First-principles data

Formula; Symmetry; System; experiment; Method; Mean atomic volume [Å3/atom]
orthorhombic Hf3SnO8; No. 38; -; -; MACE-MPA-0 (machine-learned potential); 11.4
monoclinic LaTi3Si4; No. 6; -3.6% biaxial strain in the (010) plane; -; DFT (r2SCAN); 17.0
ε-TiH2; I4/mmm; -; volume 7.25 Å³/atom (diffraction); rev-vdW-DF2; 7.1
orthorhombic PtIrGeSi; No. 31; -; -; DFT (PBEsol); 15.1
trigonal ordered In0.25Ga0.625Al0.125P; No. 156; +2% uniaxial strain along [1-100]; -; GFN1-xTB (tight binding); 23.3
tetragonal Pb2CdH6; No. 139; -; -; PET-OMAD-S (machine-learned potential); 12.2
tetragonal NaPb; No. 123; -; NaPb (I41/acd): volume 31.04 Å³/atom (diffraction); DFT (PBEsol); 27.4
rock-salt LaTe; Fm-3m; -; volume 33.11 Å³/atom (diffraction); PET-MAD-S 1.6 (machine-learned potential); 33.5